chalcopyrite In0.5Ga0.5P (110), 4.0 Å film; HSE06@PBE; calculated direct gap Eg,dir: 2.734 eV [experiment: bulk In0.5Ga0.5P (alloy, F-43m): band gap = 1.9 eV (295 K)]
A-type scandium oxide; revPBE; calculated direct gap Eg,dir: 3.975 eV [experiment: Sc2O3 (cubic, Ia-3): band gap = 6.0 eV]
ordered AlP0.2As0.8 (Imm2); r2SCAN; calculated direct gap Eg,dir: 1.778 eV
ordered GeS0.5Se0.5 (P21/m); HSE06@PBE; calculated direct gap Eg,dir: 1.607 eV [experiment: GeS0.5Se0.5 (alloy, Pnma): smallest direct gap = 1.38 eV (polarised absorption and photoreflectance)]
zinc blende indium phosphide (110) (F-43m), 8.4 Å film; PBE0@PBE; calculated direct gap Eg,dir: 2.449 eV [experiment: bulk InP (cubic (-43m), F-43m): band gap = 1.35 eV]
BaAgAs (11-20) (P63/mmc), 11.4 Å film; PBEsol (remark: doubtful: the gap is so narrow that the bands may be crossed or inverted); calculated direct gap Eg,dir: 0.070 eV
ordered CsCl0.2Br0.8 (100) (I4/m), 11.3 Å film; PBE; calculated direct gap Eg,dir: 4.492 eV
chalcopyrite ZnSnP2 (I-42d), (110) surface, 6.0 Å film; HSE06@PBE; calculated direct gap Eg,dir: 1.017 eV [experiment: bulk ZnSnP2 (chalcopyrite, I-42d): band gap = 1.66 eV (at Γ)]